Calculated properties

According to PET-MAD-S 1.6 (machine-learned potential), tetragonal CuPt (P4/mmm) has a formation energy of -0.2 eV/atom.
According to revTPSS, rhombohedral BaOSSr (R3m) (remark: doubtful: it includes the strain energy of another functional's geometry) has a formation energy of -2.3 eV/atom.
At the DFT-r2SCAN level, NbWV2O8 (Cmm2) (spins ferromagnetic) (remark: doubtful: it includes the strain energy of another functional's geometry) shows a formation energy of -2.6 eV/atom.
According to DFT-PBEsol, cubic Fe2GeO4 (Fd-3m) has a formation energy of -1.3 eV/atom.
According to SevenNet-0+D3(BJ) (machine-learned potential), karrooite (MgO5Ti2) has a formation energy of -3.1 eV/atom. In experiments on it, the formation enthalpy is -2509 kJ/mol (298 K, NIST-JANAF thermochemical tables).
According to SevenNet-0+D3(BJ) (machine-learned potential), monoclinic N4OSSi4 (Cm) has a formation energy of -1.4 eV/atom.
According to SevenNet-0 (machine-learned potential), rhombohedral CuMo3 (R-3m) has a formation energy of 0.2 eV/atom.
At the PW91 level, orthorhombic Ge2O6Ti (C222) shows a formation energy of -1.9 eV/atom.
At the DFT-r2SCAN level, tetragonal Cu2Pb (I4/mmm) shows a formation energy of 0.3 eV/atom.
According to DFT-PBEsol, monoclinic NiRuSi2 (P21) has a formation energy of -0.7 eV/atom.
According to DFT-PBE, tetragonal As2LaNi4 (P42/mnm) has a formation energy of -0.6 eV/atom.
At the DFT-r2SCAN level, HfRh3 (Pm-3m) (remark: doubtful: it includes the strain energy of another functional's geometry) shows a formation energy of -0.8 eV/atom.